Calculated properties

Compound & Symmetry & Method & Result & observed \\
\hline
RbFeSe2 & C2/c & r²SCAN+rVV10 & largest atomic moment 3.33 μB; magnetisation 0.00 T; lead of parallel spins over the best other order -524 meV per magnetic atom & ordered moment = 2.66 μB (powder, for Fe, neutron diffraction) \\
O$_4$SeTeTh$_3$ & #107 & HSE & calculated least direct gap 1.68 eV & - \\
BeWN2 & Pnnm & r²SCANh & calculated least direct gap 2.42 eV; calculated band gap with spin-orbit coupling 1.86 eV; density 10.37 g/cm³; energy above competing phases 12 meV/atom & - \\
Bi$_2$CsF$_7$ & #166 & r²SCAN & energy of formation -2.66 eV/atom & - \\